{"formula": "rhombohedral Ag1 Sc1 Te2", "sg": "No. 160", "case": "neutral tellurium vacancy (4-fold site), 28-atom supercell, elemental reference states", "xc": "LDA", "remark": "doubtful: it includes the strain energy of another functional's geometry", "defect formation enthalpy ΔH_f [eV]": 2.60}
{"formula": "Sc3PdGa2", "sg": "P4/mmm", "case": "(101) surface, 12.6 Å film", "xc": "HSE06", "average DOS within approximately ±0.2 eV of the Fermi level [states/eV per atom]": 0.432}
{"formula": "AlSiO3", "sg": "P-31m", "case": "(10-10) surface, 16.4 Å film", "xc": "PBEsol", "valence band maximum below the vacuum level [eV]": 5.92}
{"formula": "cubic Bi2 Pt3 Se2", "sg": "No. 199", "xc": "r2SCAN", "lattice parameter along the a axis [angstrom]": 8.608, "measured": "a = 8.493 Å (powder X-ray diffraction)"}
{"formula": "(100)-oriented monoclinic Ca1 Ni3 Sb2 surface", "sg": "No. 12", "case": "21.3 Å thick film", "xc": "LDA", "theoretical band gap [eV]": 0.00}
{"formula": "monoclinic Ag1 Au11 Nb4", "sg": "No. 8", "case": "large pair separation", "xc": "PET-OMAD-S (machine-learned potential)", "pair interaction energy (negative = attractive) [eV]": -0.426}
{"formula": "Zn5S4Te", "sg": "I-4", "case": "(100) surface, 17.4 Å film", "xc": "BEEF-vdW", "valence band maximum below the vacuum level [eV]": 5.91}
{"formula": "fergusonite LaNbO4", "sg": "No. 15", "case": "substitutional sulfur impurity at the oxygen site (site 2 of 2), substitution level 1/16", "xc": "evGW0@r2SCAN", "theoretical largest energy gap near the Fermi level [eV]": 4.855, "theoretical gap between the highest occupied and lowest unoccupied levels [eV]": 4.855, "measured": "undoped LaNbO4 (monoclinic fergusonite, C2/c): band gap = 4.35 eV (powder, UV-vis diffuse reflectance)"}
{"formula": "monoclinic Ca1 P1 S3", "sg": "No. 12", "case": "freestanding sheet, 2 ML", "xc": "rev-vdW-DF2", "EA [eV]": 4.45}
{"formula": "monoclinic InTaO4", "xc": "r2SCAN", "mean bond length at the Ta site for 6-fold coordination [angstrom]": 2.006}
{"formula": "HfZrO4", "sg": "Pc", "case": "(010) surface, 10.1 Å film", "xc": "PBE0@PBE", "theoretical direct gap E_g,dir [eV]": 6.073}
{"formula": "trigonal Al1 C3 Ta2 Zr2", "sg": "No. 156", "xc": "optPBE-vdW", "average DOS within approximately ±0.4 eV of the Fermi level [states/eV per atom]": 0.340}